{"compound": "PdSr2Ba6", "space_group": "Fm-3m, cubic", "system": "(111)-oriented surface, 21.6 Å thick", "method": "HISS", "calculated bandgap [eV]": 0.00}
{"compound": "Cd4ZrTiO8", "space_group": "P2221", "method": "HSE06", "calculated bandgap [eV]": 3.33}
{"compound": "Ba2SiSe3S", "space_group": "P2_1, monoclinic", "method": "revM11", "calculated bandgap [eV]": 8.12}
{"compound": "GaRhZr4", "space_group": "I422, tetragonal", "system": "(100)-oriented surface, 16.6 Å thick", "method": "HSE06", "calculated bandgap [eV]": 0.00}
{"compound": "VNbTaO6", "space_group": "Cm, monoclinic", "method": "HSE06", "calculated bandgap [eV]": 2.18}
{"compound": "MnInScSe3", "space_group": "Cmcm, orthorhombic", "method": "PBEsol+DMFT", "remark": "not the ground state", "calculated bandgap [eV]": 0.00}
{"compound": "SnO2", "space_group": "Fd-3m", "system": "(001) surface, 4.5 Å film", "method": "HSE06@PBE", "calculated bandgap [eV]": 2.83, "measured": "SnO2 (phase not stated): band gap 3.5 eV (approximate value, undoped n-type)"}
{"compound": "chalcopyrite MgSiN2", "space_group": "I-42d", "method": "GW (G0W0 from r2SCAN)", "calculated bandgap [eV]": 5.08, "measured": "MgSiN2 (wurtzite-type superstructure, orthorhombic, Pna21): band gap 5.6 eV (powder, X-ray absorption and emission spectroscopy)"}